Calculated properties

Zr3TiO8 [P21/c], (100) surface | r2SCAN+rVV10 | specific surface energy: 1.53 J/m^2
rhombohedral YScB2N4 [R-3m], temperature: 300 | r2SCAN | LTC in the direction of easiest heat flow at 300 K from the phonon Boltzmann equation at the r2SCAN level: 25.44 W/(m K) | isotope-pure κph at T = 300 K, averaged over directions (BTE, r2SCAN): 22.05 W/(m K) | Γ_4ph/Γ_total of heat-carrying phonons at 300 K (r2SCAN, BTE): 10.3 % | phonon MFP at 50% of cumulative κL at 300 K from the Boltzmann transport equation with r2SCAN: 66.6 nm | r2SCAN-BTE κl ∥ a at 300 K: 20.26 W/(m K) | κ_lat,b (300 K, BTE, r2SCAN): 20.26 W/(m K)
rhombohedral Ti3Nb3Ga2 [R32], spin-orbit: if heavy | isotropic Eliashberg theory in r2SCAN | r2SCAN-based isotropic Migdal–Eliashberg critical temperature corrected for spin-orbit interaction where applicable: 21.1 K
orthorhombic TlYSiO4 [Pnma], (010)-oriented surface | r2SCAN | valence band maximum below the vacuum level: 5.61 eV
tetragonal LuMgAu2Sn2 [P-4m2], (101)-oriented surface | r2SCAN | specific surface energy: 1.12 J/m^2
orthorhombic ZnSi2Se [Pmn21], temperature: 300, grain: 20 | Boltzmann equation in PET-MAD, on a structure that the potential relaxed and DFT didn't | average lattice thermal conductivity at 300 K for a grain size of 20 nm (BTE, machine-learning potential): 3.35 W/(m K)
MgPtAs6 [R-3] | r2SCAN | formation enthalpy: -0.03 eV per atom
cubic Ru3PdIn4 [Im-3m], spin-orbit: if heavy | r2SCAN | lowest principal value of ρe-ph at 300 K from r2SCAN with any correction for spin-orbit interaction: 13.96 μΩ-cm | r2SCAN electrical resistivity anisotropy ratio (max/min, including any SOC correction): 1.00 | phonon contribution to the resistivity at 77 K from Ziman's formula with the r2SCAN functional and any spin-orbit coupling (SOC) correction: 2.43 μΩ-cm | d ln ρe-ph/dT at T = 300 K (r2SCAN, SOC-corrected where applicable): 0.354 % per K | Drude transport lifetime τtr at T = 300 K: 21.1 fs | Drude plasma frequency calculated with r2SCAN: 4.08 eV
hexagonal AlZr3N2 [P63/mmc] | r2SCAN | lowest principal value of ρe-ph at 300 K from r2SCAN with any correction for spin-orbit interaction: 61.90 μΩ-cm
chalcopyrite BeSiAs2 | HSE06 | theoretical smallest valence-to-conduction band separation at the same k-point: 1.66 eV | theoretical SOC-corrected band gap: 1.55 eV
orthorhombic BeAlAsSe [Pmn21] | r2SCAN+rVV10 | formation enthalpy: -0.72 eV per atom
stishovite (silica) [P42/mnm] | r2SCAN | mass of H₂O taken up from ice in the first step relative to the material's initial mass: 15.0 %
rhombohedral lithium monoboride (LiB) [R-3m] | r2SCAN | ρ_calc: 1.28 g/cm^3 | energy above the convex hull of competing phases: 32 meV per atom | total density of states (TDOS) at EF: 0.16 per eV per atom
tetragonal lithium indium diselenide (LiInSe2) [I41/amd] | r2SCAN+rVV10 | ρ_calc: 5.37 g/cm^3 | cohesive energy per atom: 3.37 eV per atom [observed: LiInSe2 (orthorhombic, Pna21): density = 4.47 g/cm³]
orthorhombic manganese silicon nitride (MnSiN2) [Pna21], (210)-oriented surface | r2SCAN | specific surface energy: 2.03 J/m^2
tetragonal NiAs2O4 [P42/mbc] | r2SCAN+U | bulk modulus B: 72 GPa
rhombohedral HfZrN2 [R-3m] | phonons alone in PBEsol, at 300 K | electron mean free path λ (300 K): 6.0 nm
tetragonal BaPbTi2O6 [I4mm] | r2SCANh | formation enthalpy: -2.99 eV per atom
rhombohedral CoAl(BO3)2 [R-3], temperature: 300, grain: 20, mass of: Al, mass: 69.7 | Boltzmann equation in r2SCAN+U, with Al's mass set to 69.7 | average lattice thermal conductivity at 300 K (BTE, r2SCAN+U) with the atomic mass of one element changed: 37.16 W/(m K) | largest principal value of the r2SCAN+U BTE lattice thermal conductivity tensor at 300 K after mass substitution on one element: 38.80 W/(m K) | lattice thermal conductivity along the least conductive direction at 300 K (BTE, r2SCAN+U, atomic mass of one element modified): 33.90 W/(m K) | κL,max/κL,min at 300 K with the mass of one element modified (r²SCAN+U, BTE): 1.14 | r2SCAN+U BTE mean phonon thermal conductivity κph at 300 K with no isotope disorder and the mass of one element substituted: 37.50 W/(m K) | r2SCAN+U BTE mode-averaged phonon linewidth normalized by frequency at 300 K with mass substitution on one element: 0.70 %
cubic TiAuTl [F-43m], temperature: 600, bands: hse06, carriers: electrons, doping: 19 | r2SCAN's bands fitted to HSE06's (with spin-orbit coupling) | band gap used in the calculation (HSE06 with spin-orbit coupling): 0.54 eV
tetragonal Mn3Ta2O8 [I41/a] | r2SCAN+U | atomic volume: 12.0 Å³/atom [observed: volume = 11.81 Å³/atom (100 K, diffraction)]
NbNiOs [Pnma] | r2SCAN | formation enthalpy: -0.20 eV per atom
trigonal In3O [P-3m1] | r2SCAN | ρ_calc: 7.08 g/cm^3 | cohesive energy per atom: 3.25 eV per atom | total density of states (TDOS) at EF: 0.27 per eV per atom
rock-salt lutetium monosulfide | r2SCAN | r2SCAN resistivity of a square wire of width 8 nm at 300 K: 33.4 μΩ-cm
cubic Sc4SbTe3 [Pm-3m] | r2SCAN, from the optical spectrum | Drude plasma frequency: 4.50 eV
orthorhombic BeSc2Se4 [Pnma] | r2SCAN | bulk modulus B: 67 GPa
rhombohedral Li4MgTe3 [R-3m] | r2SCAN+rVV10 | atomic volume: 23.3 Å³/atom
orthorhombic Mg7SiN6 [Ibam], (112)-oriented surface | r2SCAN | specific surface energy: 1.54 J/m^2
orthorhombic CaCuO2 [Cmmm] | r2SCAN+U | ρ_calc: 4.79 g/cm^3 | energy above the convex hull of competing phases: 54 meV per atom
monoclinic SrSbO3 [P21/c] | r2SCAN | shear modulus of elasticity: 59 GPa | E: 155 GPa
tetragonal CdZnSn2Sb4 [I-4] | Boltzmann equation in r2SCAN+rVV10 (remark: without scattering by electrons) | lattice thermal conductivity anisotropy ratio κ_max/κ_min at 300 K (BTE, r2SCAN): 1.04 | smallest principal value of the lattice thermal conductivity tensor at 300 K from the Boltzmann transport equation with r²SCAN: 7.00 W/(m K) | average lattice thermal conductivity at 300 K (r2SCAN+rVV10): 7.2 W/(m K)
TeO2 [C2/c] | HSE06+D3 | theoretical bandgap: 3.85 eV [observed: TeO2 (P41212): band gap = 3.58 eV (powder, 295 K, diffuse reflectance)]